S2Ti [P42/mnm] was studied in DFT (PBEsol), where its calculated bandgap equals 0.00 eV. As measured, S2Ti (C6 (CdI2 type), P-3m1) has an optical gap of 0.7 eV (298 K, near-stoichiometric, slightly Ti-rich). orthorhombic P2W (-2% (001) biaxial strain) was studied in r²SCAN+SOC, where its cell volume per atom equals 14.4 Å^3/atom. As measured, unstrained P2W (Cmc21) has a volume of 14.64 Å³/atom (diffraction). CuInNi2 [I4/mmm] was studied in HSE06 hybrid DFT, where its density of states within about 0.2 eV of the Fermi energy equals 0.237 states/eV per atom and its avg. Fermi velocity v_F equals 10.01 10⁵ m/s. AgAl4Mg [C2/m] (+1.6% (001) biaxial strain) was studied in EAM (force field), where its cell volume per atom equals 17.7 Å^3/atom. Within HSE06 hybrid DFT, AlCuIrNb [F-43m] (remark: without LO-TO splitting) is found to have an ω_max(Γ) of 287 1/cm. Within DFT-LDA, CaHfN2 [R-3m] is found to have a cell volume per atom of 15.3 Å^3/atom. Within r2SCAN meta-GGA, K4Sb2Zn [R-3m] is found to have a ΔE_f of -0.56 eV atom⁻¹. GeMo2Si7W2 [I4mm] was studied in optB88-vdW, where its ΔE_f equals -0.15 eV atom⁻¹. Within HSEsol, CaO8TeZr2 [Cmmm] is found to have a cell volume per atom of 12.5 Å^3/atom. Ti2W [I4/mmm] (-3% biaxial strain in the (001) plane) was studied in r²SCAN+SOC, where its density of states within about 0.2 eV of the Fermi energy equals 1.525 states/eV per atom, its avg. Fermi velocity v_F equals 2.825 10⁵ m/s, its elastic strain energy equals 21.99 meV per atom and its mean biaxial stress (tension positive) equals -7.458 GPa. Within DFT (PBEsol), Ti4AuAsN2 [P-6m2] (remark: without LO-TO splitting) is found to have an ω_max(Γ) of 579 1/cm. AgHg2InS3Se [Cm] was studied in DFT (PBEsol), where its cell volume per atom equals 25.4 Å^3/atom. BeCdS4Zn2 [I-42m] was studied in PET-OMat-S (machine-learned potential), where its compression modulus equals 70 GPa. AlGa3P4 [R3m] (-1.6% axial strain in the [0001] direction) was studied in PET-MAD-S 1.6 (machine-learned potential), where its elastic strain energy equals 2.384 meV per atom and its uniaxial stress (tension positive) equals -2.415 GPa. HfZr3Pd2 [P4mm] was studied in vdW-DF3-opt1, where its calculated bandgap equals 0.00 eV. Within DFT (PBEsol), GeSi5Ta2Ti [C2] is found to have a minimum optical phonon frequency ω_min at the Γ point (imaginary modes negative) of 98.90 1/cm, an EPC constant λ of 0.226 and a conduction-electron mean free path at 300 K of 18.61 nm. TiNbCu2 [P4/mmm] (on the lattice of TiNbZn2) was studied in HSE06 hybrid DFT, where its density of states within about 0.2 eV of the Fermi energy equals 0.922 states/eV per atom and its avg. Fermi velocity v_F equals 4.062 10⁵ m/s. CdPb4Se4Te [I4/m] was studied in r2SCAN meta-GGA, where its cell volume per atom equals 29.3 Å^3/atom. Within HISS, C3Ge5 [R3m] is found to have a calculated bandgap of 0.00 eV. AlIn2Sc3 [P4/mmm] was studied in rev-vdW-DF2 (remark: doubtful: it includes the strain energy of another functional's geometry), where its ΔE_f equals -0.46 eV atom⁻¹. GeH3Na [P21/m] was studied in r2SCAN meta-GGA, where its calculated bandgap equals 2.97 eV. InScN2 [I-42d] was studied in r2SCAN meta-GGA, where its average electron effective mass equals 0.45 mₑ. AlAs5GaIn2Sb [Cm] (+4.5% axial strain in the [001] direction) was studied in DFT (PBEsol), where its cell volume per atom equals 26.7 Å^3/atom. AlGaO8P2 [C2] was studied in DFT (PBEsol), where its cell volume per atom equals 14.7 Å^3/atom. Within PET-OMat-S+D3(BJ) (machine-learned potential), OsSi4P4 [P1] (+3% uniaxial strain along [010]) is found to have a cell volume per atom of 16.8 Å^3/atom. Within DFT (PBEsol), Mn2Fe4AlIn5 [I4/mmm] is found to have a compression modulus of 102 GPa. η-N2Ti3 (at a pressure of 4.5 GPa) was studied in rMS-RPBEl, where its density of states within about 0.2 eV of the Fermi energy equals 0.388 states/eV per atom. AlGePt2 [Pmc21] was studied in rMS-RPBEl, where its ΔE_f equals -0.79 eV atom⁻¹. Within HSE06 hybrid DFT, CFO3Rb3 [P63/m] is found to have a highest Gamma-point phonon wavenumber of the calculated cell of 1447 1/cm. Within DFT (PBEsol), BaIn4O8Sr [Pm] is found to have a calculated bandgap of 2.06 eV. CsP2RbZn2 [P-3m1] was studied in r2SCAN meta-GGA, where its direction-averaged lattice contribution to the thermal conductivity at 300 K equals 3.704 W m⁻¹ K⁻¹, its κ_lat ⊥ c at 300 K equals 4.786 W m⁻¹ K⁻¹, its c-axis lattice thermal conductivity at 300 K equals 1.540 W m⁻¹ K⁻¹ and its κ_l,avg (300 K, no isotope scattering) equals 3.841 W m⁻¹ K⁻¹. Within HSE06+D3(BJ), Cl4NaOTa [C2] (-0.8% (100) biaxial strain) is found to have a calculated bandgap of 4.03 eV.